DFT results

In3Ga3NPSb4 [Pmm2] was studied in DFT-r2SCAN (remark: doubtful: the cell and its end members may not have kept one structure), where its mixing energy relative to In₆NPSb₄ and Ga₆NPSb₄ in the Pmm2 structure equals 35.71 meV/atom. Within DFT-HSE06, MgGeAs2 [I-42d] (at 3 GPa) is found to have a min. optical phonon freq. at Γ (imag. as negative) of 68.80 cm^-1. InGa2AlAs4 [P-42m] was studied in DFT-r2SCAN, where its theoretical lowest direct bandgap equals 0.942 eV. tetragonal VPdAl₂ [P4/mmm, no. 123] was studied in DFT-HSE06 (remark: without LO-TO splitting), where its highest-frequency Γ mode without LO–TO splitting equals 368 cm^-1. Lu2C3N6 [R32] (+2.25% biaxial strain in the (10-10) plane) was studied in DFT-r2SCAN (remark: without LO-TO splitting), where its highest-frequency Γ mode without LO–TO splitting equals 2065 cm^-1. Experiment gives unstrained Lu2C3N6 (R-3c) a highest zone-centre phonon of 2080 cm⁻¹ (infrared). rhombohedral TlHF₂ [R3̄m, no. 166] (uniaxially strained by -1% along [0001]) was studied in HSE06+BSE, where its binding energy of the first direct exciton equals 1.043 eV, its spectral position of the lowest-energy bright exciton equals 4.456 eV and its refractive index n at 589 nm with electron-hole interaction equals 1.816. Within HISS, Zr2Se [P63/mmc] is found to have a volume per atom of 22 A^3/atom. In experiments on Zr2Se (Pnnm), the volume is 19.91 Å³/atom (diffraction). rhombohedral CsInBr₂ [R3̄m, no. 166] was studied in r2SCAN+rVV10+SOC (remark: doubtful), where its mh* (harmonic average over directions) equals 1.526 m0. Within HSEsol, ZrTiCuIn [P4mm] is found to have a D(E) averaged from about 0.2 eV below to about 0.2 eV above EF of 0.587 states/eV per atom. cubic ScRuCoIn [F4̄3m, no. 216] was studied in DFT-r2SCAN, where its D(E) averaged from about 0.2 eV below to about 0.2 eV above EF equals 0.921 states/eV per atom and its ⟨vF⟩ equals 2.956 10⁵ m/s. wurtzite AlSb [P6₃mc, no. 186] (under biaxial strain of -2.25% in the (0001) plane) was studied in DFT-PBEsol, where its strain energy equals 11.55 meV/atom and its mean in-plane stress σ∥ (positive = tensile) equals -2.858 GPa. Within DFT-r2SCAN, hexagonal Hf₂GeN [P6₃/mmc, no. 194] (remark: without LO-TO splitting) is found to have a highest-frequency Γ mode without LO–TO splitting of 526 cm^-1. Within BEEF-vdW, Cd4HgS3Te2 [R3m] (+6.75% shear strain between [11-20] and [1-100]) is found to have a strain energy of 6.436 meV/atom and a τ of 1.018 GPa. Within PBEsol+D3, rhombohedral MgPb₅ZnTe₇ [R3m, no. 160] is found to have a mh* (harmonic average over directions) of 0.541 m0. trigonal AlSiCN [P3m1, no. 156] (under biaxial strain of -3% in the (112̄0) plane) was studied in DFT (LDA), where its strain energy equals 28.47 meV/atom and its mean in-plane stress σ∥ (positive = tensile) equals -15.02 GPa. BeZnSTe [R3m] (+0.8% uniaxial strain along [0001]) was studied in PET-OMAD-S (machine-learned potential), where its volume per atom equals 21 A^3/atom. tetragonal Na₂MnSnS₄ [I4̄, no. 82] (using the Na₂MnSnSe₄ cell parameters) was studied in PBEsol+DMFT, where its largest persistent d-electron local moment in the paramagnet equals 4.737 μB and its largest equal-time local magnetic moment of any d shell equals 4.765 μB. Within PBEsol+D3(BJ), tetragonal RbKLi₂Se₂ [P4mm, no. 99] is found to have a theoretical lowest direct bandgap of 2.816 eV. triclinic Ag₂InAlO₂Se₂ [P1, no. 1] was studied in DFT-r2SCAN, where its volume per atom equals 20 A^3/atom. Within DFT-r2SCAN, Co9CuPd2 [Immm] is found to have a magnetic moment of 1.5 μB per atom. Within PET-OMAD-S (machine-learned potential), tolovkite (IrSbS) [P213] is found to have a longitudinal sound speed in the polycrystalline material of 5.019 km s⁻¹, a speed of sound (shear waves, polycrystal) of 2.876 km s⁻¹ and a Debye temperature from elastic constants of 361.4 K. Within DFT-HSE06, Sc2Pt2Ni2ZnIn [P-4m2] is found to have a bulk modulus K of 142 GPa. Within DFT-HSE06, tetragonal Rb₂In₂PbSn [P4mm, no. 99] (strained +5.4% in shear between [001] and [110]) (remark: doubtful) is found to have a D(E) averaged from about 0.2 eV below to about 0.2 eV above EF of 0.162 states/eV per atom. BeO [P42/mnm] was studied in r2SCAN0, where its theoretical electronic band gap equals 10.4 eV. Measurements on BeO (wurtzite, P63mc) find a band gap of 10.6 eV. Lu2BiAsO8 [C2] (+2.4% biaxial strain in the (001) plane, other dimensions held) was studied in DFT-PBEsol, where its theoretical electronic band gap equals 1.1 eV. Within DFT-PBEsol, monoclinic Cs₄AuHCl₂ [P2/m, no. 10] (uniaxially strained by +1.5% along [010]) is found to have a volume per atom of 40 A^3/atom. monoclinic KRbLaYS₄ [P2/m, no. 10] was studied in DFT-r2SCAN, where its low-frequency dielectric constant equals 12. Within DFT-PBEsol, tetragonal Ni₄Ga₃Ge [P4/mmm, no. 123] (remark: without LO-TO splitting) is found to have a highest-frequency Γ mode without LO–TO splitting of 219 cm^-1. orthorhombic RhNiAg₄ [Pmmm, no. 47] was studied in optB86b-vdW (remark: doubtful: it includes the strain energy of another functional's geometry), where its heat of formation equals 0.2 eV per atom. rhombohedral InSbO₃ [R3m, no. 160] was studied in DFT-PBEsol, where its volume per atom equals 16 A^3/atom. trigonal Y₂Zn₆Sn [P3̄m1, no. 164] was studied in DFT (LDA), where its theoretical electronic band gap equals 0.0 eV. Within DFT-r2SCAN, orthorhombic VRh [Cmmm, no. 65] (+1.6% axial strain along [001] at fixed cross-section) is found to have a mean nearest-neighbour (NN) spacing of 2.485 Å, a minimum first-shell distance around V of 2.331 Å and a maximum first-shell bond length around vanadium of 2.832 Å.